First-principles data

When PtPd2Al (space group P4/mmm) is calculated with PET-MAD-S 1.6 (machine-learned potential), the bulk modulus K is 181 GPa.
When NaIn2I2Cl (space group C2/c) is calculated with r²SCAN (remark: doubtful: the cell and its end members may not have kept one structure), the NaIn₂I₃–NaIn₂Cl₃ mixing energy (Immm endmembers as reference) is -18.31 meV atom⁻¹.
We ran SG4 on LaCu₂Sn₃ (space group P6/mmm) (remark: doubtful) and found that its DOS within ~0.2 eV of EF is 0.441 states/eV per atom.
Experimentally, Ti3N4 (I-43d) has a bulk modulus of 290 GPa (X-ray P-V equation of state in a diamond anvil cell). We ran PET-OMat-S (machine-learned potential) on Ti3N4 (space group R-3m) and found that its bulk modulus K is 214 GPa.
Experiment gives MgSe (zinc blende, F-43m) a band gap of 4.05 eV (300 K). When MgSe (space group Pmmn) is calculated with HSE06, the calculated direct band gap is 3.582 eV.
When Pb₃S₂Se (space group Immm) is calculated with LDA, the calculated Eg is 0.27 eV.
When MgZn₄Se₃Te₂ (space group R3m) is calculated with PBEsol, the cell volume per atom is 25.4 Å3/atom.
We ran PBEsol on SrCoSi6 (space group P4/mmm) and found that its minimum optical phonon frequency ω_min at the Γ point (imaginary modes negative) is 114.8 1/cm, its ρab (phonon-limited, 300 K) is 21.21 micro-ohm cm, its c-axis resistivity due to electron-phonon scattering at 300 K is 71.88 micro-ohm cm, its λe-ph is 0.496 and its average distance an electron travels between collisions at 300 K is 7.484 nm.
We ran PET-OMAD-S (machine-learned potential) on half-Heusler ScPdBi (remark: without LO-TO splitting) and found that its highest Γ-point phonon frequency is 199 1/cm.
When ScMnAu₄ (space group P4/mmm) is calculated with TPSS, the total magnetic moment per atom is 0.65 Bohr magnetons per atom.
We ran optB88-vdW on Li₂LaAlO₄ (space group I4̄2m) (biaxially strained by +0.8% in the (110) plane) and found that its strain energy Es is 0.783 meV atom⁻¹ and its direction-averaged in-plane stress σip (positive for tension) is 1.333 GPa.
When YMnF6 (space group Fm-3m) is calculated with r²SCAN, the cell volume per atom is 17.1 Å3/atom.
When FeNiAl₂ (space group P4/mmm) is calculated with r²SCAN, the minimum optical phonon frequency ω_min at the Γ point (imaginary modes negative) is 203.4 1/cm.
When unstrained ZnS (F-43m) is measured, the thermal conductivity is 27 W/(m K) (300 K). When unstrained ZnS (wurtzite, P63mc) is measured, the thermal conductivity is 27 W/(m K) (in the basal plane). When unstrained ZnS (zincblende, F-43m) is measured, the thermal conductivity is 26.4 W/(m K) (273 K, natural mineral). We ran PET-OMat-S (machine-learned potential) on 4H-ZnS (space group P63mc) (+1.2% biaxial strain in the (0001) plane) and found that its Tr(κL)/3 at 300 K is 22.41 W m⁻¹ K⁻¹, its κph(300 K) perpendicular to the c axis is 22.96 W m⁻¹ K⁻¹, its c-axis phonon thermal conductivity κph at T = 300 K is 21.30 W m⁻¹ K⁻¹ and its mean κ_lat of the monoisotopic crystal at T = 300 K is 23.80 W m⁻¹ K⁻¹.
We ran SG4 on SnHfO₄ (space group Pmmm) and found that its cell volume per atom is 12.3 Å3/atom.
We ran PBEsol on Sr2Hg4AlInSi2 (space group C2) and found that its minimum optical phonon frequency ω_min at the Γ point (imaginary modes negative) is 28.55 1/cm.
When ZnSiN2 (space group R3m) (at 9 GPa) is calculated with LDA, the cell volume per atom is 9.8 Å3/atom.
When ScAuS₂ (space group R3̄m) is calculated with PET-MAD-S 1.6 (machine-learned potential), the enthalpy of formation is -1.44 eV/atom.
When Sc₃AlO (space group Cmmm) is calculated with LDA, the cell volume per atom is 16.0 Å3/atom.
We ran r2SCAN+D3(BJ) on Au₂N₂C₂SO (space group Pm) (biaxially strained by +2% in the (001) plane) and found that its cell volume per atom is 17.9 Å3/atom.
We ran HISS+SOC on NaBiOTe (space group P4/nmm) and found that its calculated Eg is 0.73 eV.
When PbSe2 (space group I4/mcm) (+1.5% biaxial strain in the (001) plane) is calculated with r²SCAN, the strain energy Es is 3.643 meV atom⁻¹ and the direction-averaged in-plane stress σip (positive for tension) is 1.422 GPa.
We ran PET-OMat-S (machine-learned potential) on CePdAs (space group P6₃/mmc) and found that its cell volume per atom is 21.5 Å3/atom.
When CuHfN2 (space group P3m1) is calculated with LDA+SOC, the DOS within ~0.2 eV of EF is 0.890 states/eV per atom.
When TaPt₂SSe₅ (space group P3m1) is calculated with HSE12+SOC, the calculated Eg is 0.00 eV.
When Co₂PdNi₃As₃ (space group Amm2) is calculated with HSE12s, the cell volume per atom is 12.1 Å3/atom.
We ran PET-MAD-S 1.6 (machine-learned potential) on W₂TiSiC₄ (space group P3m1) (biaxially strained by +1% in the (0001) plane) and found that its minimum optical phonon frequency ω_min at the Γ point (imaginary modes negative) is 71.01 1/cm.
Experimentally, ZnSnAs2 (I-42d) at ambient pressure has a volume of 25.04 Å³/atom (diffraction). When chalcopyrite ZnSnAs₂ (at p = 2 GPa) is calculated with r²SCAN, the cell volume per atom is 24.5 Å3/atom.
When HfVS₂Te₂ (space group P6̄m2) is calculated with r2SCAN+rVV10, the total magnetic moment per atom is 0.17 Bohr magnetons per atom.
We ran r²SCAN on C40 TaSi2 (space group P6422) and found that its minimum optical phonon frequency ω_min at the Γ point (imaginary modes negative) is 110.4 1/cm.
When In6WO12 (space group R-3) is calculated with PBEsol+U, the calculated direct band gap is 2.104 eV.
We ran PET-OMAD-S (machine-learned potential) on HfIrCuIn (space group F4̄3m) and found that its cell volume per atom is 16.4 Å3/atom.